{"formula": "CaMg₆Cu₆", "sg": "P6/mmm", "xc": "r2SCAN", "a-axis length [Å]": 5.232, "cell parameter along the c axis [Å]": 9.175}
{"formula": "CdZn5O6", "sg": "P31m", "case": "neutral O vacancy (site 3 of 3), 36-atom cell", "xc": "B1WC", "calculated largest Eg near the Fermi energy [eV]": 2.294, "calculated energy separation between the highest filled and lowest empty states [eV]": 2.294}
{"formula": "Ca₂Pt₇GaSi₃", "sg": "I4̄m2", "case": "La_Ca defect, 1-in-4 replacement", "xc": "r2SCAN", "substitutional energy [eV]": -0.48}
{"formula": "AgCu₉", "sg": "C2/m", "case": "(100)-oriented surface, slab thickness = 16.2 Å", "xc": "r²SCAN+D4", "near-Fermi-level density of states (DOS, window half-width ≈ 0.2 eV) [states/eV per atom]": 0.254}
{"formula": "Ta₂Ru₃IrAl₂", "sg": "P4mm", "case": "(110)-oriented surface, slab thickness = 8.7 Å", "xc": "r2SCAN", "E_surf [J/m^2]": 2.23}
{"formula": "ordered Hf₀.₅Zr₀.₅Ge", "sg": "Pmc2₁", "case": "(010)-oriented surface, slab thickness = 10.7 Å", "xc": "r2SCAN", "work function Φ [eV]": 3.81}
{"formula": "Cd₂ZnSe₃", "sg": "P3m1", "case": "(112̄0)-oriented surface, slab thickness = 6.3 Å", "measured": "bulk Cd2ZnSe3 (alloy, P63mc): band gap 1.99 eV (295 K, photoluminescence)", "xc": "PBEsol+D3", "calculated VBM–CBM gap [eV]": 1.54}
{"formula": "Sc2ZrNiCu2Al3", "sg": "Amm2", "case": "neutral C interstitial, 36-atom cell, from the pure elements", "xc": "r²SCAN+rVV10+SOC", "remark": "doubtful: it includes the strain energy of another functional's geometry", "ΔEf [eV]": 0.08}